DFT results

PbHg$_{6}$Al$_{8}$Te$_{20}$ in P1 / HSE06 hybrid DFT / calculated least direct gap 0.98 eV
Cs$_{2}$BeAlTiO$_{4}$(AsO$_{4}$) in Pc / HSE06 hybrid DFT / calculated least direct gap 5.25 eV / calculated band gap with spin-orbit coupling 5.25 eV / density 3.80 g/cm³ / energy above competing phases 42 meV/atom
Mg$_{6}$Hf$_{9}$N$_{16}$ in C2/m / HSE06 hybrid DFT / calculated least direct gap 2.25 eV / density 9.10 g/cm³ / energy above competing phases 7 meV/atom
corundum-type In2O3 in R-3c / HSE06 hybrid DFT / calculated least direct gap 2.73 eV / calculated band gap with spin-orbit coupling 2.73 eV [measured: optical gap 3.7 eV (corundum (α)); In2O3 (bixbyite, Ia-3): optical gap 3.71 eV]
Ga$_{2}$AlAs$_{3}$ in Pmn2$_{1}$ / HSE06 hybrid DFT / calculated least direct gap 1.86 eV
LaSiO$_{3}$F in P$\bar{6}$2c / HSE06 hybrid DFT / calculated least direct gap 7.21 eV
pyrolusite (manganese dioxide) / HSE06 hybrid DFT / calculated least direct gap 2.19 eV [measured: band gap 0.26 eV (powder)]
Cu$_{2}$BeZrTe$_{4}$ in P$\bar{4}$2m / HSE06 hybrid DFT / calculated least direct gap 2.32 eV / calculated band gap with spin-orbit coupling 1.85 eV / density 5.60 g/cm³ / energy above competing phases 72 meV/atom